First-principles data

Calculations on CrBO3 (space group R-3c) with PBEsol yield a lattice constant a of 4.568 Å, a lattice constant c of 14.17 Å, a density of 4.312 g/cm³ and a mean distance to the nearest neighbour of 1.502 Å. As measured, it has a = 4.573, c = 14.23 Å (diffraction).
Calculations on Ta5As4 (space group I4/m) with SCAN (remark: doubtful: it includes the strain energy of another functional's geometry) yield a formation energy of -0.53 eV/atom.
With PBE+U, we obtain for FeReO5 (space group P4/n) a volume of 14.2 Å³/atom.
Calculations on Hf4Se5Te3 (space group Cm) (Cm order with 50% unlike pairs) with RPBE yield a computed band gap of 0.00 eV.
Calculations on Ti4CdSnC2 (space group P-6m2) ((0001) biaxial strain, ε = +1.2%) with LDA yield a volume of 14.4 Å³/atom.
With PET-OMat-S (machine-learned potential), we obtain for TiSiC2 (space group R3m) a shear modulus (Hill average) of 68.49 GPa, a Young's modulus (Hill average) of 181.4 GPa, an elastic constant C11 of 316.2 GPa, an elastic constant C12 of 100.8 GPa, an elastic constant C13 of 92.32 GPa and an elastic constant C33 of 347.2 GPa.
Calculations on TiMo3N4 (space group P-3m1) (+2% biaxial strain in the (0001) plane) with LDA yield a volume of 9.8 Å³/atom.
With r²SCAN, we obtain for fluorite-type CoSi2 (uniaxial [110] strain of +1.5%) a computed band gap of 0.00 eV.
With HSE06@PBE, we obtain for BeZnS2 (space group P3m1) a computed band gap of 4.22 eV.
With PET-OMat-S (machine-learned potential), we obtain for GeSi3 (space group P3m1) ((0001) biaxial strain, ε = +2.4%) a volume of 22.0 Å³/atom.
With PBE+D3(BJ), we obtain for TaMo3S6Se2 (space group Pm) (+1% biaxial strain in the (001) plane) a lattice constant a of 5.636 Å, a lattice constant b of 3.254 Å, a lattice constant c of 12.12 Å, a density of 6.121 g/cm³, a mean distance to the nearest neighbour of 2.439 Å and a shortest distance from Ta to its first shell of neighbours of 2.439 Å.
With PBEsol, we obtain for Ti4Ru5Ni (space group P4/mmm) ((110) biaxial strain, ε = -0.5%) a density of states within about 0.2 eV of the Fermi level of 0.783 states/eV per atom, a spin polarisation near the Fermi level of -11.84 %, a largest spin moment on one atom of 0.583 μB, an energy relative to the unstrained cell of 0.929 meV/atom and a mean in-plane stress, positive in tension of -2.155 GPa.
With PBE, we obtain for 8H-SiC a computed band gap of 1.77 eV. In the lab, SiC (P63mc) shows a band gap of 2.86 eV (8H, indirect, exciton gap).
With LDA, we obtain for rhombohedral Sb (space group R-3m) a volume of 29.2 Å³/atom. In the lab, Sb (R-3m) shows a volume of 29.96 Å³/atom (4 K, diffraction).
Calculations on MgGeSi (space group R3m) with TPSS yield a density of states within about 0.2 eV of the Fermi level of 0.268 states/eV per atom and a mean Fermi velocity of 7.574 10⁵ m/s.
With rVV10, we obtain for BiSbS3 (space group C2/m) a mean electron effective mass of 0.23 m_e.